Comparing methods with experiment: volume

### V2Te2O9 (Fdd2)
| source | value | notes |
|---|---|---|
| PBE+U | 14.08 Å³/atom | calculated |
| GGA-PBE | 14.08 Å³/atom | calculated |
| PET-MAD-S 1.6 (machine-learned potential) | 13.26 Å³/atom | calculated |
| GGA-PBEsol | 12.82 Å³/atom | calculated |
| r²SCAN+rVV10 | 12.87 Å³/atom | calculated |
| HSE06 | 13.71 Å³/atom | calculated |
| r²SCAN | 13.32 Å³/atom | calculated |
| PET-OMat-S (machine-learned potential) | 14.03 Å³/atom | calculated |
| lab | 13.21 Å³/atom | diffraction |

### L-SbOF
| source | value | notes |
|---|---|---|
| GGA-PBE | 18.48 Å³/atom | calculated |
| PET-OMat-S+D3(BJ) (machine-learned potential) | 16.47 Å³/atom | calculated |
| r²SCAN+D4 | 16.38 Å³/atom | calculated |
| LDA | 15.3 Å³/atom | calculated |
| r²SCAN | 16.9 Å³/atom | calculated |
| HSE06 | 17.96 Å³/atom | calculated |
| GGA-PBEsol | 17.23 Å³/atom | calculated |
| rev-vdW-DF2 | 16.78 Å³/atom | calculated |
| lab | 16.62 Å³/atom | diffraction |

### Ho2Cu(SO4)2(TeO3)2 (P-1)
| source | value | notes |
|---|---|---|
| r²SCAN | 13.19 Å³/atom | calculated |
| r²SCAN+U | 13.2 Å³/atom | calculated |
| lab | 13.33 Å³/atom | 298 K, diffraction |

### DyVO4 (I41/amd)
| source | value | notes |
|---|---|---|
| r²SCAN | 13.27 Å³/atom | calculated |
| GGA-PBEsol | 13.16 Å³/atom | calculated |
| rev-vdW-DF2 | 13.36 Å³/atom | calculated |
| SOGGA | 13.12 Å³/atom | calculated |
| HSE06 | 13.23 Å³/atom | calculated |
| vdW-DF3-opt2 | 13.29 Å³/atom | calculated |
| vdW-DF-cx | 13.22 Å³/atom | calculated |
| rVV10 | 13.69 Å³/atom | calculated |
| lab | 13.42 Å³/atom | diffraction |
| lab | 13.34 Å³/atom | diffraction |

### YbRe3O12 (P63/m)
| source | value | notes |
|---|---|---|
| r²SCAN | 16.33 Å³/atom | calculated |
| lab | 16.42 Å³/atom | diffraction |

### CoCrO4 (Cmcm)
| source | value | notes |
|---|---|---|
| MACE-MPA-0 (machine-learned potential) | 12.71 Å³/atom | calculated |
| GGA-PBEsol | 10.41 Å³/atom | calculated |
| HSE06 | 12.06 Å³/atom | calculated |
| r²SCAN+U | 11.89 Å³/atom | calculated |
| r²SCAN | 11.6 Å³/atom | calculated |
| PET-OMat-S (machine-learned potential) | 12.39 Å³/atom | calculated |
| r²SCAN+rVV10 | 11.37 Å³/atom | calculated |
| GGA-PBE | 11.81 Å³/atom | calculated |
| lab | 11.92 Å³/atom | diffraction |

### Na4PuO4(OH)3·2H2O (P-1)
| source | value | notes |
|---|---|---|
| r²SCAN+U | 10.89 Å³/atom | calculated |
| r²SCAN | 10.88 Å³/atom | calculated |
| lab | 11.02 Å³/atom | 100 K, diffraction |

### fcc Sb (Fm-3m)
| source | value | notes |
|---|---|---|
| rSCAN | 27.26 Å³/atom | calculated |
| PET-OMat-S (machine-learned potential) | 27.39 Å³/atom | calculated |
| MACE-MPA-0 (machine-learned potential) | 27.13 Å³/atom | calculated |
| LDA | 25.63 Å³/atom | calculated |
| vdW-DF3-opt1 | 26.93 Å³/atom | calculated |
| r²SCAN | 27.14 Å³/atom | calculated |
| GGA-PBEsol | 26.21 Å³/atom | calculated |
| GGA-PBE | 27.5 Å³/atom | calculated |
| lab | 24.49 Å³/atom | diffraction |